Computed values

## Zr6FeIn2 (P-62m)
r2SCAN results
DOS near EF (about ±0.2 eV): 1.127 states/eV per atom

## TiAuIn₂ (P4/mmm)
mTASK results
DOS near EF (about ±0.2 eV): 0.535 states/eV per atom
mean Fermi velocity ⟨vF⟩: 4.755 10⁵ m/s

## CdCuZn₂ (P4/mmm)
PBEsol results
DOS near EF (about ±0.2 eV): 0.197 states/eV per atom
Hill shear modulus: 25.07 GPa
VRH-averaged elastic modulus E: 69.18 GPa
C11: 115.1 GPa
C12: 96.66 GPa
C13: 89.15 GPa

## BaPdPO6 (P312)
r2SCAN+rVV10 results
DOS near EF (about ±0.2 eV): 0.549 states/eV per atom

## WO2 (Fm-3m), +1% biaxial strain in the (001) plane, other dimensions held
r2SCAN results
DOS near EF (about ±0.2 eV): 1.574 states/eV per atom
mean Fermi velocity ⟨vF⟩: 1.842 10⁵ m/s
directionally averaged bare plasma frequency: 4.388 eV
intraband plasma energy for polarisation parallel to the basal plane: 4.331 eV
ħω_p,c: 4.501 eV
bulk resistivity × MFP, directional mean: 5.504 10⁻¹⁶ Ω m²

## Hf₂ScN (P6₃/mmc), +2.4% axial strain in the [11-20] direction
TASK results
DOS near EF (about ±0.2 eV): 0.627 states/eV per atom

## Ni5SbTe2 (I4/mmm), at 4 GPa
rev-vdW-DF2 results
DOS near EF (about ±0.2 eV): 0.706 states/eV per atom

## TaZr3C2N2 (P-6m2), on the lattice of TaNb3C2N2
SCAN results
DOS near EF (about ±0.2 eV): 0.341 states/eV per atom

## ZrHf₂B₆ (P6/mmm)
HSE06 results
DOS near EF (about ±0.2 eV): 0.078 states/eV per atom

## SrPd₂As₂ (I4/mmm)
r2SCAN results
DOS near EF (about ±0.2 eV): 0.377 states/eV per atom

## MoAs (P-6m2), on the lattice of MoP
r2SCAN results
DOS near EF (about ±0.2 eV): 0.369 states/eV per atom
mean Fermi velocity ⟨vF⟩: 6.353 10⁵ m/s

## MoPt₂Se₄Te₂ (P-3m1)
r2SCAN+rVV10 results
DOS near EF (about ±0.2 eV): 0.309 states/eV per atom
spin polarization P close to the Fermi level: 60.50 %
largest on-site spin moment: 2.185 Bohr magnetons

## IrPt2Al2 (P-3m1), at 20 GPa
PBEsol results
DOS near EF (about ±0.2 eV): 0.213 states/eV per atom

## Ti4V (I4/m)
PBEsol results
DOS near EF (about ±0.2 eV): 1.897 states/eV per atom

## hexagonal FeGe (P6/mmm), -3.6% axial strain in the [1-100] direction
PBEsol results
DOS near EF (about ±0.2 eV): 0.792 states/eV per atom
spin polarization P close to the Fermi level: -61.30 %
largest on-site spin moment: 1.582 Bohr magnetons
elastic strain energy: 12.94 meV atom⁻¹
axial stress under uniaxial loading (tensile positive): -7.866 GPa
observed: unstrained FeGe (P6/mmm): ordered moment 1.7 μB (for Fe, roughly)

## SrAu₂CuSn (I-4m2)
LDA results
DOS near EF (about ±0.2 eV): 0.419 states/eV per atom